FeCoNi (space group P3m1, #156) / PBE / net magnetic moment: 1.60 μB per atom [experimental value: Fe0.3333Co0.3333Ni0.3333 (alloy, Fm-3m): saturation moment per atom 1.7 μB (5 K, SQUID magnetometry)]
CoZnO<sub>3</sub> (space group R-3, #148), uniaxial strain ε = +0.5% along [0001] / PBEsol / largest spin moment on one atom: 0.657 μB / energy relative to the unstrained cell: 0.055 meV/atom / uniaxial stress, positive in tension: 0.937 GPa
Ti<sub>7</sub>NiSi<sub>8</sub> (space group Pm, #6), (001) biaxial strain, ε = +1.2% / PBEsol / density of states within about 0.4 eV of the Fermi level: 0.607 states/eV per atom / energy relative to the unstrained cell: 3.176 meV/atom / mean in-plane stress, positive in tension: 2.723 GPa
WRu<sub>3</sub> (space group Pmmm, #47) / PBEsol / density of states within about 0.2 eV of the Fermi level: 0.947 states/eV per atom / mean Fermi velocity: 4.170 10⁵ m/s / shear modulus (Hill average): 168.9 GPa / Young's modulus (Hill average): 434.3 GPa / Poisson's ratio (Hill average): 0.285 / longitudinal speed of sound in a polycrystal: 6.235 km/s
TiSi2GeO8 (space group P-1) / PBEsol / static dielectric constant: 35.5
Mo3Cr3Ge2 (space group R32) / PET-OMat-S (machine-learned potential) / lowest optical phonon at the zone centre (negative if imaginary): 139.1 cm⁻¹
IrCu (space group Cmmm, #65) / LDA / formation energy: 0.22 eV per atom
SnGeSi<sub>4</sub> (space group P3m1, #156) / RPBE / volume: 23.9 Å³ per atom
BaTi<sub>3</sub>O<sub>6</sub> (space group P4/mmm, #123) / PW91 / net magnetic moment: 0.17 μB per atom
BiTaP<sub>2</sub>Cl<sub>2</sub> (space group P-6m2, #187) / LDA / calculated band gap: 0.00 eV
ThCr2Si2-type BaCo<sub>2</sub>As<sub>2</sub>, treated as non-magnetic / LDA (remark: doubtful) / density of states within about 0.4 eV of the Fermi level: 0.873 states/eV per atom
PdAg2Cu3Sn2 (space group Pm), +1.5% shear strain between [010] and [001] / PBE / density of states within about 0.2 eV of the Fermi level: 0.304 states/eV per atom / energy relative to the unstrained cell: 0.353 meV/atom / shear stress: 0.455 GPa
w-BAs / LAK / formation energy: -0.08 eV per atom
InGa2As3 (space group Imm2) / PET-OMat-S (machine-learned potential) / volume: 25.7 Å³ per atom
CdHgS<sub>2</sub> (space group P3m1, #156), (10-10) biaxial strain, ε<sub>∥</sub> = -3.6%, ε<sub>⊥</sub> = 0 / Stillinger-Weber (force field) (remark: without LO-TO splitting) / highest zone-center phonon frequency: 395 cm⁻¹
wurtzite AlN (space group P6<sub>3</sub>mc, #186), uniaxial strain ε = -1.5% along [11-20] / MEAM (force field) / volume: 10.4 Å³ per atom [experimental value: unstrained AlN (P63mc): volume 10.43 Å³/atom (diffraction)]
zinc-blende InSb / PBE+D3(BJ) / shear modulus (Hill average): 19.33 GPa / Young's modulus (Hill average): 50.17 GPa / elastic constant C11: 58.21 GPa / elastic constant C12: 32.84 GPa / elastic constant C44: 25.65 GPa / Poisson's ratio (Hill average): 0.297 [experimental value: shear modulus 22.1 GPa (isotropic average of measured elastic constants), Young's modulus 61.9 GPa (zincblende, isotropic polycrystal average), C11 66.69 GPa (zincblende), C12 36.7 GPa (zincblende, 298 K), C44 30.2 GPa (single crystal, 300 K), Poisson's ratio 0.27 (sphalerite)]
Mn3Fe3Sn2 (space group P-6m2), +1.5% biaxial strain in the (0001) plane / PBE / net magnetic moment: 1.50 μB per atom
CaMgPt<sub>6</sub>O<sub>8</sub> (space group Pm-3, #200) / MACE-MPA-0 (machine-learned potential) / lowest optical phonon at the zone centre (negative if imaginary): 17.94 cm⁻¹
WGe<sub>2</sub>SiO<sub>8</sub> (space group Cmm2, #35) / PET-OMat-S (machine-learned potential) / shear modulus (Hill average): 125.1 GPa / Young's modulus (Hill average): 317.1 GPa
CsTlF<sub>2</sub> (space group P4/mmm, #123) / revPBE / hole mass (harmonic mean over directions): 0.736 m_e
GePbCSn (space group P3m1, #156) / PBEsol+SOC / calculated band gap: 0.00 eV
Pb<sub>2</sub>SnTiO<sub>6</sub> (space group Pmm2, #25) / PBEsol / volume: 13.2 Å³ per atom
Ta<sub>4</sub>WN<sub>4</sub>Cl<sub>4</sub> (space group P3m1, #156), at a pressure of 4 GPa / vdW-DF-cx / volume: 15.3 Å³ per atom
NiCu (space group Pm-3m, #221) / r²SCAN / mean Fermi velocity: 2.317 10⁵ m/s / largest spin moment on one atom: 0.256 μB
Ti<sub>3</sub>V<sub>3</sub>Tl<sub>2</sub>C<sub>2</sub> (space group P-4m2, #115) / PET-OMat-S (machine-learned potential) / lowest optical phonon at the zone centre (negative if imaginary): 86.15 cm⁻¹
NaLaTi2O6 (space group Amm2) / LDA / calculated smallest direct gap: 2.351 eV
PbHgSTe (space group R3m, #160) / PBE / volume: 36.0 Å³ per atom
Sc3YB2N6 (space group Cm) / PBE / hole mass (harmonic mean over directions): 1.533 m_e
Ba<sub>2</sub>ZrPbO<sub>6</sub> (space group P4/mmm, #123) / PBE / density: 7.091 g/cm³ / mean distance to the nearest neighbour: 2.296 Å / lattice constant a: 4.285 Å / lattice constant c: 8.532 Å / mean distance from the Zr site to its 6 nearest neighbours: 2.121 Å
Ta<sub>3</sub>NbNi<sub>8</sub> (space group P3m1, #156) / PBEsol / density: 12.28 g/cm³ / mean distance to the nearest neighbour: 2.471 Å / lattice constant a: 4.736 Å / lattice constant c: 7.697 Å / mean distance from the Ni site to its 6 nearest neighbours: 2.369 Å
CoMn (space group R-3m, #166) / LDA (remark: doubtful) / volume: 9.8 Å³ per atom